HSE06 predicts that orthorhombic Mg14ZnCoO16 [Pmmm] has a maximum absolute local magnetic moment on Co (atomic-sphere integration) of 2.60 μ_B.

HSE06 predicts that cubic K2CdMnCl6 [Fm-3m] has a maximum absolute local magnetic moment on Mn (atomic-sphere integration) of 4.45 μ_B.

HSE06 gives tetragonal CuNi2F6 [P42/mnm] a maximum absolute local magnetic moment on Ni (atomic-sphere integration) of 1.75 μ_B and a maximum absolute local magnetic moment on Cu (atomic-sphere integration) of 0.84 μ_B.

HSE06 gives hexagonal Sc5Te3 [P63/mcm] a maximum absolute local magnetic moment on Sc (atomic-sphere integration) of 0.23 μ_B.

HSE06 predicts that orthorhombic Ba2Y2Mn4O11 [Cmmm] has a maximum absolute local magnetic moment on Mn (atomic-sphere integration) of 3.24 μ_B.

HSE06 predicts that LiHgZn2F8 [Cmmm] has a maximum absolute local magnetic moment on Hg (atomic-sphere integration) of 0.34 μ_B and a maximum absolute local magnetic moment on F (atomic-sphere integration) of 0.16 μ_B.

HSE06 predicts that monoclinic Na2Co2MnO6 [C2/m] has a maximum absolute local magnetic moment on Mn (atomic-sphere integration) of 2.67 μ_B.

HSE06 gives triclinic C32H24Cl2Cu2N4O6 [P-1] a maximum absolute local magnetic moment on Cu (atomic-sphere integration) of 0.75 μ_B.

HSE06 predicts that trigonal TlNiRhCl6 [P312] has a maximum absolute local magnetic moment on Ni (atomic-sphere integration) of 1.69 μ_B.

HSE06 predicts that tetragonal Cs3WCl7 [P4/mbm] has a maximum absolute local magnetic moment on W (atomic-sphere integration) of 1.21 μ_B.

HSE06 gives monoclinic Rb3UCl7 [Cm] a maximum absolute local magnetic moment on U (atomic-sphere integration) of 1.88 μ_B.

HSE06 predicts that monoclinic NaNiAl3Cl12 [P21/c] has a maximum absolute local magnetic moment on Ni (atomic-sphere integration) of 1.69 μ_B.

HSE06 gives PbTiF5 [C2/c] a maximum absolute local magnetic moment on Ti (atomic-sphere integration) of 0.70 μ_B.

HSE06 gives monoclinic Sr3Cr2ZrO9 [C2] a maximum absolute local magnetic moment on Cr (atomic-sphere integration) of 1.65 μ_B.

HSE06 gives triclinic Ag3CoBr2Cl6 [P-1] a maximum absolute local magnetic moment on Co (atomic-sphere integration) of 2.67 μ_B, a maximum absolute local magnetic moment on Ag (atomic-sphere integration) of 0.36 μ_B and a maximum absolute local magnetic moment on Cl (atomic-sphere integration) of 0.15 μ_B.

HSE06 predicts that Ni3Mn(PO4)4 [Pm] has a maximum absolute local magnetic moment on Mn (atomic-sphere integration) of 2.72 μ_B, a maximum absolute local magnetic moment on Ni (atomic-sphere integration) of 1.66 μ_B and a maximum absolute local magnetic moment on O (atomic-sphere integration) of 0.10 μ_B.

HSE06 gives monoclinic CuNb4Te2Se6 [C2/m] a maximum absolute local magnetic moment on Nb (atomic-sphere integration) of 0.39 μ_B.

HSE06 predicts that Fe3B7O13I [R3c] has a maximum absolute local magnetic moment on Fe (atomic-sphere integration) of 3.41 μ_B.

HSE06 predicts that BaGaN [C2/m] has a maximum absolute local magnetic moment on N (atomic-sphere integration) of 0.22 μ_B.

HSE06 gives orthorhombic SrMnO3 [C2221] a maximum absolute local magnetic moment on Mn (atomic-sphere integration) of 2.55 μ_B. When it is measured, the ordered moment is 2.27 μB (for Mn, at a low temperature, by neutron diffraction, on a powder).

HSE06 gives rhombohedral KZrTe2 [R3m] a maximum absolute local magnetic moment on Zr (atomic-sphere integration) of 0.45 μ_B.

HSE06 predicts that alpha1-Cr2P2O7 [C2/c] has a maximum absolute local magnetic moment on Cr (atomic-sphere integration) of 3.16 μ_B.

HSE06 predicts that RhVSe4 [Pmn21] has a maximum absolute local magnetic moment on V (atomic-sphere integration) of 1.17 μ_B and a maximum absolute local magnetic moment on Se (atomic-sphere integration) of 0.18 μ_B.

HSE06 gives monoclinic LiCa2IrO6 [P21/c] a maximum absolute local magnetic moment on Ir (atomic-sphere integration) of 0.79 μ_B and a maximum absolute local magnetic moment on O (atomic-sphere integration) of 0.22 μ_B.

HSE06 predicts that monoclinic LiVO(CO3) [P21/c] has a maximum absolute local magnetic moment on V (atomic-sphere integration) of 1.52 μ_B.

HSE06 predicts that rhombohedral NiAuO2 [R-3m] has a maximum absolute local magnetic moment on Ni (atomic-sphere integration) of 1.41 μ_B and a maximum absolute local magnetic moment on Au (atomic-sphere integration) of 0.23 μ_B.

HSE06 predicts that AuZrF6 [P-1] has a maximum absolute local magnetic moment on Au (atomic-sphere integration) of 0.65 μ_B.

HSE06 gives triclinic Ba5V5O14 [P1] a maximum absolute local magnetic moment on V (atomic-sphere integration) of 1.46 μ_B.

HSE06 gives monoclinic Mn3In2Sb3O14 [C2/m] a maximum absolute local magnetic moment on Mn (atomic-sphere integration) of 4.42 μ_B.

HSE06 predicts that hexagonal Sc5Sn3P [P63/mcm] has a maximum absolute local magnetic moment on Sc (atomic-sphere integration) of 0.21 μ_B.

HSE06 gives trigonal Cs2NaCrI6 [P-3m1] a maximum absolute local magnetic moment on Cr (atomic-sphere integration) of 3.23 μ_B.

HSE06 predicts that CoPaF6 [R-3] has a maximum absolute local magnetic moment on Co (atomic-sphere integration) of 2.66 μ_B and a maximum absolute local magnetic moment on Pa (atomic-sphere integration) of 0.81 μ_B.